Compound; Space group; System; Functional; Remark; Bulk modulus [GPa]; experiment
CrRu; Pm-3m; -; BEEF-vdW; -; 213; -
Ba2HfTaO6; P4/mmm; -; DFT-r2SCAN; -; 185; -
Co4CdIn3; P4/mmm; -; DFT-PBEsol; -; 152; -
CaLa2O4; Fd-3m; -; MACE-MPA-0+D3(BJ) (machine-learned potential); -; 90; -
Ti3N2O; C2/m; lattice fixed to that of Ti3C2O; DFT-r2SCAN; -; 221; -
cadmium dolomite (MgCdC2O6); -; -; DFT-PBEsol; -; 110; -
AgRuNi2C; P4/mmm; lattice fixed to that of MgRuNi2C; MACE-MPA-0 (machine-learned potential); -; 204; -
PbTe; P63/mmc; started as NiAs type; DFT-r2SCAN; -; 41; PbTe (Fm-3m): bulk modulus 39.8 GPa
Lu2GeBr2; P-3m1; -; PET-OMAD-S+D3(BJ) (machine-learned potential); -; 31; -
TaNb2TiCo8; P3m1; -; DFT-r2SCAN; doubtful; 197; -
BaNiPb3; I4mm; lattice fixed to that of BaPdPb3; PET-OMat-S (machine-learned potential); -; 34; -
Ni2BrCl3; P-1; P-1 order with 50% unlike pairs; rVV10; doubtful: it relaxed to a cell whose proportions differ from the given one's by over 8%; 26; -